Calculated properties

According to rev-vdW-DF2, orthorhombic calcium metastannate has an atomic volume of 13 Å³/atom. Experiment gives CaSnO3 (Pnma) a volume of 12.42 Å³/atom (diffraction). According to vdW-DF-cx, L12 FePd$_{3}$ has a lattice parameter a of 3.837 Å. Experiment gives it a = 3.851 Å (cP4, L1_2 type). According to B3LYP, caesium hexafluorohafnate (No. 164) has a computed smallest direct band-gap energy E$_{g}$,dir of 9.45 eV. According to PBE0, NaCrSi$_{2}$O$_{6}$ pyroxene has a computed smallest direct band-gap energy E$_{g}$,dir of 5.77 eV. According to PBE+D3, Bi4Ge3O12 (I-43d) (remark: of the electrons alone, at long wavelengths) has a RI of 2.16 and a birefringence δ of 0.000. In the lab, Bi4Ge3O12 (I-43d) shows a refractive index of 2.1 (single crystal, at 480 nm). According to OFR2, rock-salt calcium monoselenide has a frequency of the q = 0 transverse optical mode of 186 cm-1. In the lab, it shows a zone-centre TO phonon of 168 cm⁻¹. At the RPA level, HfAu (No. 129) (single point on the r2SCAN geometry) shows a cohesion energy of 5.35 eV/atom. According to revPBE, pyrite-type platinum diarsenide has a formation energy of -0.5 eV/atom. As measured, PtAs2 (Pa-3) has a formation enthalpy of -175.7 kJ/mol (powder, 298 K, torsion effusion decomposition pressures). According to DFT-PBE, zinc-blende boron monophosphide has an aggregate shear modulus of 162 GPa, an isotropic Young's modulus of 364 GPa, an isotropic Poisson's ratio of 0.125, a C$_{11}$ of 339 GPa, a C$_{12}$ of 73.3 GPa and a C$_{13}$ of 73.3 GPa. In experiments on it, the shear modulus is 136 GPa, the Young's modulus is 362 GPa (polycrystal, nanoindentation), the Poisson's ratio is 0.19, the C11 is 315 GPa (cubic, single crystal, 298 K) and the C12 is 100 GPa (293 K). At the B3LYP level, CsLu$_{7}$Se$_{11}$ (No. 64) shows a computed smallest direct band-gap energy E$_{g}$,dir of 3.05 eV. At the revPBE level, BaFeSi4O10 (P4/ncc) shows a formation energy of -2.5 eV/atom. According to BLYP, hexaindium heptasulfide (No. 11) has an atomic volume of 26 Å³/atom. In experiments on it, the volume is 22.86 Å³/atom (diffraction). According to LC-ωPBE, CsSmGeSe4 (P212121) (on the r2SCAN+rVV10 structure) (remark: 4f levels left out) has a computed smallest direct band-gap energy E$_{g}$,dir of 7.32 eV. In the lab, CsSmGeSe4 (P212121) shows a band gap of 2.2 eV. According to r²SCANh, chalcostibite copper antimony disulphide (No. 62) has a computed smallest direct band-gap energy E$_{g}$,dir of 1.54 eV. In the lab, it shows a smallest direct gap of 1.41 eV (orthorhombic chalcostibite, powder, UV-VIS-NIR diffuse reflectance). At the PBE+D3 level, scheelite-type europium(II) tungstate (remark: D3 may have made this false) shows a net spin moment of 1.2 μB/atom. At the optB86b-vdW level, manganese tetraboride (No. 14) shows an atomic volume of 7 Å³/atom. In experiments on MnB4 (C2/m), the volume is 7.33 Å³/atom (diffraction). According to r²SCANh, dicalcium magnesium disilicate (No. 113) has a lattice parameter a of 7.807 Å and a cell length c of 4.976 Å. Measurements on it find a = 7.835, c = 5.009 Å (akermanite). At the HSEsol level, muriate of potash shows a lattice parameter a of 6.240 Å. In the lab, KCl (Fm-3m) shows a = 6.29 Å (300 K). According to RPBE, AlB2-type titanium diboride has a C$_{33}$ of 429 GPa, a C$_{44}$ of 246 GPa and a C$_{66}$ of 280 GPa. Experiment gives it a C33 of 440 GPa (single crystal), a C44 of 263.2 GPa (single crystal, 300 K, rectangular parallelepiped resonance) and a C66 of 302.7 GPa (resonant ultrasound spectroscopy). According to rev-vdW-DF2, copper(I) tetrathiophosphate (No. 31) has a formation energy of -0.3 eV/atom. At the RPBE level, aluminium antimonide shows an atomic volume of 31 Å³/atom. In the lab, AlSb (F-43m) shows a volume of 28.86 Å³/atom (diffraction). According to rev-vdW-DF2, KTaO3 (Pm-3m) has a C$_{33}$ of 441 GPa, a C$_{44}$ of 100 GPa and a C$_{66}$ of 100 GPa. In the lab, it shows a C44 of 99 GPa (cubic perovskite, single crystal, Brillouin scattering). According to DFT-HSE06, HoFeO3 (Pnma) (on the r2SCAN+rVV10 structure) (remark: on the structure from r²SCAN+rVV10) has a clamped-ion dielectric permittivity ε(∞) of 4.97. According to HSEsol, rock-salt uranium(III) nitride has a lattice parameter a of 4.880 Å. In the lab, UN (Fm-3m) shows a = 4.89 Å. At the DD-r²SCANH with spin-orbit coupling level, Zn$_{3}$In$_{2}$S$_{6}$ (No. 156) (geometry: r2SCAN-rVV10) shows a computed smallest direct band-gap energy E$_{g}$,dir of 0.97 eV. As measured, it has a band gap of 2.8 eV (optical absorption). At the HSEsol level, iodine(I) chloride (No. 14) shows a lattice parameter a of 12.709 Å, a lattice constant b of 4.342 Å, a cell length c of 11.649 Å and an interaxial angle β of 114.22 °. At the MS2 level, ferroelectric lithium metatantalate shows an atomic volume of 10 Å³/atom. Experiment gives it a volume of 10.57 Å³/atom (293 K, diffraction). At the vdW-DF-cx level, CrF3 (R-3c) shows a μ$_{spin}$(Cr) of 2.39 μB. As measured, it has an ordered moment of 3 μB (rhombohedral VF3 type, for Cr, neutron diffraction). According to r²SCAN+U+rVV10 with independent particles and G0W0's gap, iron dibromide (No. 164) (at the r2SCAN+U+rVV10 geometry) (remark: at long wavelengths) has a RI of 2.16 and a birefringence δ of 0.118. At the G0W0@r²SCAN level, wolframite-type magnesium wolframate (No. 13) (single point on the r2SCAN geometry) shows a computed smallest direct band-gap energy E$_{g}$,dir of 5.44 eV. When MgWO4 (P2/c) is measured, the band gap is 4.06 eV (wolframite, direct, optical absorption). According to HISS, SrMg3SiN4 (I41/a) (on the r2SCAN structure) has a computed smallest direct band-gap energy E$_{g}$,dir of 4.89 eV. According to revTPSS, sodium octaborate (No. 14) has an atomic volume of 11 Å³/atom. In the lab, it shows a volume of 10.70 Å³/atom (diffraction).